Calculated properties

| Crystal | Space group | Case | experiment | Theory | Remark | Formation energy [eV per atom] |
|---|---|---|---|---|---|---|
| monoclinic LuScTa2O8 | C2, no. 5 | - | - | MACE-MPA-0 (machine-learned potential) | - | -3.4 |
| tetragonal Sn2Si3Ge5 | I-4m2, no. 119 | - | - | PBEsol | - | 0.1 |
| Sn2S2SeTe | - | 2D sheet | - | LDA | doubtful: the cells may differ in a second way, such as a distortion that only some of them made, so their differences needn't come from the stated change | -0.3 |
| tetragonal YBiV2O8 | I-4, no. 82 | - | - | PBE | - | -2.5 |
| BaTi2HfO6 | P4/mmm | - | - | r2SCAN | - | -3.0 |
| orthorhombic NbTaO4 | Pmn21, no. 31 | - | - | r2SCAN | - | -2.8 |
| rhombohedral TiV2RuO6 | R3, no. 146 | - | - | r2SCAN+rVV10 | doubtful: it includes the strain energy of another functional's geometry | -2.5 |
| trigonal ZrSSe | P3m1, no. 156 | - | - | PBE+D3(BJ) | - | -1.5 |
| trigonal Re2S3Se | P3m1, no. 156 | - | - | r2SCAN | doubtful: it includes the strain energy of another functional's geometry | -0.2 |
| WMo3S2Te6 | Imm2 | - | - | r2SCAN+rVV10 | doubtful: it includes the strain energy of another functional's geometry | -0.4 |
| tetragonal SrHfCu2Sb4 | P4mm, no. 99 | - | - | PW91 | - | -0.4 |
| monoclinic Mn3NiSb3As5 | Pm, no. 6 | - | - | PET-OMat-S (machine-learned potential) | not the ground state | -0.1 |
| rhombohedral KLiTaNbO6 | R3, no. 146 | - | - | PBEsol | - | -2.6 |
| K2Ge2Cr2O7 | P1 | - | - | PBE+U | - | -2.0 |
| half-Heusler HfPtGe | - | - | - | PET-MAD-S 1.6 (machine-learned potential) | - | -1.1 |
| trigonal TaVN2 | P3m1, no. 156 | - | - | PBE | - | -0.8 |
| trigonal Cd3SSeTe | P3m1, no. 156 | - | - | PBE+D3 | - | -0.5 |
| trigonal Pt3S2Se4 | P-3m1, no. 164 | - | - | RPBE | doubtful: it includes the strain energy of another functional's geometry | -0.2 |
| hexagonal Y3TiO6 | P-62m, no. 189 | - | - | WC | doubtful: it includes the strain energy of another functional's geometry | -3.2 |
| tetragonal scandium orthoniobate (ScNbO4) | P-4m2, no. 115 | - | - | PBE | doubtful: it includes the strain energy of another functional's geometry | -2.9 |
| orthorhombic AuBiH4 | Cmmm, no. 65 | - | - | SevenNet-0 (machine-learned potential) | doubtful: it includes the strain energy of another functional's geometry | 0.4 |
| RuCoB2 | P21/m | - | - | WC | - | -0.3 |
| RuFe2Ni | P4/mmm | - | - | SCAN | doubtful: it includes the strain energy of another functional's geometry | 0.1 |
| orthorhombic zirconium(IV) telluride (ZrTe2) | Cmce, no. 64 | - | ZrTe2 (P-3m1): formation enthalpy -294.1 kJ/mol, or -1.016 eV/atom (powder, 298.15 K, fluorine combustion calorimetry) | r2SCAN | doubtful: it includes the strain energy of another functional's geometry | -1.1 |